LDA gives Pb2TiSnO6 in Pmm2, orthorhombic ((001)-plane biaxial strain: -0.75%) a calculated smallest direct gap of 2.127 eV. PBE+D3 gives Sb2Se2Te in R-3m (+3% biaxial strain in the (0001) plane, other dimensions held) a lowest optical phonon at the zone centre (negative if imaginary) of 45.12 cm⁻¹. r²SCAN predicts that Co2Pd4Ge2Si in Pm, monoclinic has a density of states within about 0.2 eV of the Fermi level of 0.390 states/eV per atom, a spin polarisation near the Fermi level of -44.47 % and a largest spin moment on one atom of 1.532 μB. optB86b-vdW predicts that ordered Si0.5Ge0.5 in Pm, monoclinic (uniaxially strained by +1.6% along [010]) has an energy relative to the unstrained cell of 2.448 meV/atom and a uniaxial stress, positive in tension of 2.221 GPa. PET-OMat-S (machine-learned potential) predicts that Ga4P2AsSb in R3m, rhombohedral (remark: without LO-TO splitting) has a highest zone-center phonon frequency of 346 cm-1. r²SCAN gives antifluorite magnesium plumbide (under 1.5 GPa) a volume of 26 Å³/atom. In experiments on Mg2Pb (Fm-3m) at ambient pressure, the volume is 26.62 Å³/atom (diffraction). PBEsol predicts that Mg3Al2O6 in R3m, rhombohedral ((0001)-plane biaxial strain: -1.6%) has a volume of 10 Å³/atom. PBE0@PBE predicts that a sheet of ZrSe2 (+1.2% uniaxial strain along a shortest lattice vector) has an electron affinity of 4.4 eV. PET-OMat-S (machine-learned potential) gives NbWTi2O8 in Pm a volume of 12 Å³/atom. SevenNet-l3i5 (machine-learned potential) gives BC2P in Pmm2 (remark: doubtful: it relaxed to a cell whose proportions differ from the given one's by over 8%) a formation energy of 0.3 eV/atom. LDA gives MgCd2Zn3O6 in Cm a mean electron effective mass of 0.10 m_e. WC predicts that TiMo3C4 in P3m1, trigonal (remark: doubtful: it includes the strain energy of another functional's geometry) has a formation energy of 0.0 eV/atom. PBEsol gives MgZnO2 in Cm (+2% biaxial strain in the (010) plane, other dimensions held) a mean electron effective mass of 0.25 m_e. PET-OMat-S (machine-learned potential) predicts that ScAuCdAl in F-43m, cubic has a lowest optical phonon at the zone centre (negative if imaginary) of 97.71 cm⁻¹. PBE predicts that PbLaScO4 in I4mm, tetragonal (uniaxially strained by +1.5% along [001]) has a mean electron effective mass of 0.45 m_e. HSE06 predicts that InAlAsSb in Pmm2, orthorhombic ((001)-plane biaxial strain: -1%) has a calculated smallest direct gap of 0.593 eV. SevenNet-0 (machine-learned potential) predicts that cubic cesium lead chloride in Pm-3m, cubic ((001)-plane biaxial strain: -1.6%) has an energy relative to the unstrained cell of 3.315 meV/atom and a mean in-plane stress, positive in tension of -0.894 GPa. HSE06@PBE gives α-germanium nitride a calculated band gap of 3.4 eV. LDA predicts that CdZn5SeTe5 in P3m1, trigonal ((11-20)-plane biaxial strain: +2.4%) (remark: doubtful: the gap is so narrow that the bands may be crossed or inverted) has a calculated band gap of 0.1 eV. PBE0@PBE gives Sn2HfZrO6 in P4/mmm, tetragonal a calculated smallest direct gap of 3.425 eV. revPBE predicts that RbBi2 in Fd-3m, cubic (under biaxial strain of +2% in the (001) plane, other dimensions fixed) (remark: doubtful: the k-mesh, or the interpolation on it, may be too coarse) has a density of states within about 0.2 eV of the Fermi level of 0.675 states/eV per atom. PBE gives Li2TaNbS6 in R3, rhombohedral ((0001)-plane biaxial strain: +2%) a lattice constant a of 6.445 Å, a lattice constant c of 16.70 Å, a density of 3.981 g/cm³, a mean distance to the nearest neighbour of 2.385 Å, a shortest distance from Nb to its first shell of neighbours of 2.334 Å and a longest distance from Nb to its first shell of neighbours of 2.643 Å. PBEsol gives ScGdCuO4 in Cmcm a density of 6.737 g/cm³, a mean distance to the nearest neighbour of 2.026 Å, a lattice constant a of 5.362 Å, a lattice constant b of 11.37 Å, a lattice constant c of 5.331 Å and a mean distance from the Sc site to its 8 nearest neighbours of 2.374 Å. MACE-MPA-0 (machine-learned potential) gives TaNbRu5Co in Immm, orthorhombic (uniaxially strained by +3% along [100]) a volume of 15 Å³/atom. MACE-MPA-0 (machine-learned potential) gives BaPbZr2O6 in Pmm2, orthorhombic ((100)-plane biaxial strain: +3%) a volume of 16 Å³/atom. RPBE predicts that Sr2Ti2Sb2OF2 in I4/mmm, tetragonal (under biaxial strain of +1.5% in the (001) plane, other dimensions fixed) has a density of states within about 0.2 eV of the Fermi level of 0.431 states/eV per atom, an energy relative to the unstrained cell of 5.104 meV/atom and a mean in-plane stress, positive in tension of 2.490 GPa. PBE+D3(BJ) gives WMoSSe3 in P3m1 a volume of 19 Å³/atom. r²SCAN predicts that Ru3Nb2N5 in R-3m, rhombohedral has a calculated band gap of 0.0 eV. PBE+U predicts that BiCr3F12 in Im-3m has a net magnetic moment of 0.2 μB/atom. PBE predicts that MnFeNi2P2 in Pmn2_1, orthorhombic (uniaxially strained by +1% along [100]) has a density of states within about 0.4 eV of the Fermi level of 0.701 states/eV per atom, a spin polarisation near the Fermi level of -47.51 %, a largest spin moment on one atom of 2.115 μB, an energy relative to the unstrained cell of 0.639 meV/atom and a uniaxial stress, positive in tension of 1.768 GPa. PBEsol gives LaYHf2O7 in Imma, orthorhombic ((100)-plane biaxial strain: -1%) a calculated band gap of 3.7 eV. MACE-MPA-0+D3(BJ) (machine-learned potential) predicts that CdZn2Al2O6 in R3m, rhombohedral has a formation energy of -2.1 eV/atom.